Formula; Symmetry; Case; Functional; Remark; Result; experiment
Cd4GeSiO8; I-4; -; MACE-MPA-0 (machine-learned potential); -; frequency of the lowest Γ-point optical mode (negative values denote imaginary frequencies) 55.08 cm⁻¹; -
Cu2AlGaO4; P312; -; PBE+D3; doubtful: it includes the strain energy of another functional's geometry; energy per atom referenced to the P-3m1 atomic arrangement -4.193 meV atom⁻¹; -
Nb8Al2C3N3; P-3m1; -; DFT (PBEsol); -; mean atomic volume 12.6 A^3/atom; -
TiSO5; Pnma; +0.8% biaxial strain in the (001) plane; DFT (PBEsol); -; "strain energy 0.770 meV atom⁻¹; mean biaxial stress (tension positive) 1.446 GPa"; -
MnTe; P63/mmc; +2.4% biaxial strain in the (0001) plane; DFT-LDA; -; "density of electronic states g(E) within roughly 0.2 eV on either side of the Fermi level 1.152 states/eV per atom; mean Fermi velocity ⟨vF⟩ 2.450 10⁵ m/s; spin polarization P close to the Fermi level -23.26 %; highest spin magnetic moment among all atomic sites 1.872 μ_B; strain energy 8.979 meV atom⁻¹; mean biaxial stress (tension positive) 3.510 GPa"; unstrained MnTe (NiAs type, P63/mmc): ordered moment 5 μB (for Mn)
KNbO3; P4mm; -; WC; doubtful: it includes the strain energy of another functional's geometry; ΔEf -2.61 eV/atom; KNbO3 (orthorhombic perovskite, Amm2): formation enthalpy -1336 kJ/mol (powder, 298 K, oxide melt solution calorimetry with thermochemical cycle)
TiOSe; F-43m; -; DFT (PBE); without LO-TO splitting; top zone-centre optical mode 262 cm⁻¹; -
Sc2AsN; Cm; -; revTPSS; -; harmonic average of the effective mass of holes over crystal directions 0.495 m_0; -
ZrYAg6; R-3m; -; DFT (PBEsol); -; ΔEf -0.12 eV/atom; -
KCl; Fm-3m; pressurized to 3 GPa; GW (G₀W₀@LDA); -; computed lowest direct bandgap 8.100 eV; KCl (Fm-3m) at ambient pressure: band gap 8.7 eV (single crystal, direct)
rhombohedral Sb; R-3m; at 1.5 GPa; SevenNet-l3i5 (machine-learned potential); without LO-TO splitting; top zone-centre optical mode 144 cm⁻¹; Sb (R-3m) at ambient pressure: highest zone-centre phonon 150.8 cm⁻¹ (single crystal, 290 K, femtosecond pump-probe reflectivity)
LaPb2TaO6; R-3; -; DFT (PBE); doubtful; harmonic average of the effective mass of holes over crystal directions 0.781 m_0; -